[DFT-r2SCAN] BiPtO (space group P4/nmm): average volume per atom = 18 Å3/atom
[r2SCAN+U] Ni4CoO8 (space group R-3m, #166): average volume per atom = 10 Å3/atom
[DFT-r2SCAN] Ga2Al5 (space group C2/m, #12): average volume per atom = 16 Å3/atom
[DFT-HSE06] SiC (carborundum) (space group Pnnm, #58): average volume per atom = 10 Å3/atom; vs expt.: SiC (24-layer polytype, R3m): volume = 10.37 Å³/atom (diffraction)